DFT results

| crystal | symmetry | case | method | remark | result | expt. |
|---|---|---|---|---|---|---|
| LaCeBr6 | P-6, No. 174 | - | HSE06+D3(BJ) | - | largest single-site spin moment (m_max) 0.984 μ_B | - |
| Cr2Se2Te | - | ultrathin sheet, 180°-twisted bilayer, Te-on-Se stacking | LDA+U | - | largest single-site spin moment (m_max) 3.257 μ_B | - |
| MnBi2Te4 | - | ultrathin sheet | LDA | - | largest single-site spin moment (m_max) 4.011 μ_B | - |
| Sc2TaNbRu2Fe2 | Pma2 | 2 + 2 superlattice | PBEsol | doubtful | largest single-site spin moment (m_max) 0.257 μ_B | - |
| double perovskite Ba2MnWO6 | Fm-3m | - | PBEsol | - | largest single-site spin moment (m_max) 4.374 μ_B | ordered moment 4.5 μB (cubic double perovskite, for Mn, 2 K, neutron powder diffraction) |
| VTeSe | - | ultrathin sheet, 180°-twisted bilayer, Se-on-V stacking | PBE | - | largest single-site spin moment (m_max) 0.862 μ_B | - |
| TiVCo4Sn2 | P4/nmm, No. 129 | m/n superlattice, m = 2, n = 2 | PBEsol | - | largest single-site spin moment (m_max) 1.027 μ_B | - |
| 2H-BaMnO3 | P63/mmc | - | HSE06 | not the ground state | largest single-site spin moment (m_max) 2.940 μ_B | ordered moment 1.31 μB (for Mn, 1.7 K, neutron powder diffraction) |
| MnCrN2F2 | Cmm2, No. 35 | m/n superlattice, m = 2, n = 2 | HSE06 | - | largest single-site spin moment (m_max) 3.866 μ_B | - |
| cobaltous chloride (CoCl2) | - | ultrathin sheet, bilayer, 0° twist, Cl over deeper-lying Cl | LDA | - | largest single-site spin moment (m_max) 2.403 μ_B | - |
| nickelous bromide (NiBr2) | - | ultrathin sheet, bilayer, 180° twist, Br above subsurface Br | rSCAN | - | largest single-site spin moment (m_max) 1.534 μ_B | - |
| Fe2Ni2Co | P4/m, No. 83 | m/n superlattice, m = 1, n = 1 | revTPSS | - | largest single-site spin moment (m_max) 2.632 μ_B | - |
| vanadium(IV) sulfide (VS2) | - | ultrathin sheet | PBE+D3(BJ) | - | largest single-site spin moment (m_max) 0.868 μ_B | - |
| VTe2 | - | sheet, two layers, parallel, Te over a hollow | LDA | - | largest single-site spin moment (m_max) 0.736 μ_B | - |
| cobaltous iodide (CoI2) | - | ultrathin sheet | r2SCAN | - | largest single-site spin moment (m_max) 2.365 μ_B | - |
| NiClBr | - | ultrathin sheet, 180°-twisted bilayer, Cl-on-Ni stacking | PBE+D3(BJ) | - | largest single-site spin moment (m_max) 1.442 μ_B; interlayer binding energy E_b of the two sheets 0.233 J/m^2 | - |
| ZnMnS2 | P3m1, No. 156 | - | LDA | - | largest single-site spin moment (m_max) 4.761 μ_B | - |